Simulation summary

MACE-MPA-0 (machine-learned potential) run on orthorhombic Ge1 Si1 Ti2 (#26), (1,1) superlattice finished: ΔHf = -0.67 eV per atom
DFT (r2SCAN) run on rock salt InAs (#225) finished: cell volume per atom = 23.0 Å³ per atom [experiment: InAs (F-43m): volume = 27.79 Å³/atom (diffraction)]
TASK run on tetragonal Pd1 Ta2 (#129) finished: R at 589 nm = 54.47 %, refractive index n (λ = 589 nm) = 3.807, extinction coefficient κ (λ = 589 nm) = 3.216, refractive index n (λ = 193 nm) = 1.843, extinction coefficient κ (λ = 193 nm) = 2.639
DFT-PBEsol run on monoclinic Co4 Ir2 Mo1 Nb1 (#6), (1,1) superlattice finished: cell volume per atom = 12.5 Å³ per atom
DFT-PBEsol run on tetragonal Fe1 Ga2 Mn1 Ni4 (#123) finished: total magnetic moment per atom = 0.91 μB per atom
PET-OMat-S (machine-learned potential) run on orthorhombic Co1 Mn1 Si1 (#62) finished: ΔHf = -0.47 eV per atom
DFT (r2SCAN) run on cubic Re1 S1 Se1 (#216) finished: cell volume per atom = 19.0 Å³ per atom
SevenNet-l3i5 (machine-learned potential) run on orthorhombic K1 Nb1 O3 (#38) finished: ΔHf = -2.45 eV per atom [experiment: formation enthalpy = -1336 kJ/mol (orthorhombic perovskite, powder, 298 K, oxide melt solution calorimetry with thermochemical cycle)]
r2SCAN+SOC run on cubic Cr1 Fe1 Ga1 Ru1 (#216) finished: density of states within about 0.4 eV of the Fermi energy = 0.991 states/eV per atom, maximum local spin moment = 2.236 Bohr magnetons, maximum magnitude of the site-projected orbital moment = 0.073 Bohr magnetons
SCAN run on tetragonal In1 N1 (#136) finished: median of the energy distribution of optical transitions = 3.611 eV
DFT (r2SCAN) run on triclinic Ag1 Al2 Au1 (#2), (2,2) superlattice finished: density of states within about 0.4 eV of the Fermi energy = 0.204 states/eV per atom
DFT (r2SCAN) run on tetragonal Co1 Fe1 Sc4 (#97) finished: density of states within about 0.4 eV of the Fermi energy = 1.047 states/eV per atom
evGW0@r2SCAN run on tetragonal Ge1 S2 (#137) finished: absorption edge at α = 10 μm⁻¹ = 4.920 eV, R at 589 nm = 16.95 %, refractive index n (λ = 589 nm) = 2.400, extinction coefficient κ (λ = 589 nm) = 0.000, refractive index n (λ = 193 nm) = 3.528, extinction coefficient κ (λ = 193 nm) = 1.289 [experiment: Ge1 S2 (amorphous): refractive index = 2.2 (at 589 nm)]
TM run on orthorhombic Cu6 In1 Ti1 (#25), (1,1) superlattice (remark: doubtful: it includes the strain energy of another functional's geometry) finished: ΔHf = -0.01 eV per atom
HSE06+D3(BJ) run on monoclinic Mo1 Se8 W1 Zr2 (#6), (1,1) superlattice (remark: doubtful: it includes the strain energy of another functional's geometry) finished: ΔHf = -0.90 eV per atom
DFT (r2SCAN) run on trigonal Mg1 O2 Zn1 (#156), (3,3) superlattice finished: cell volume per atom = 11.8 Å³ per atom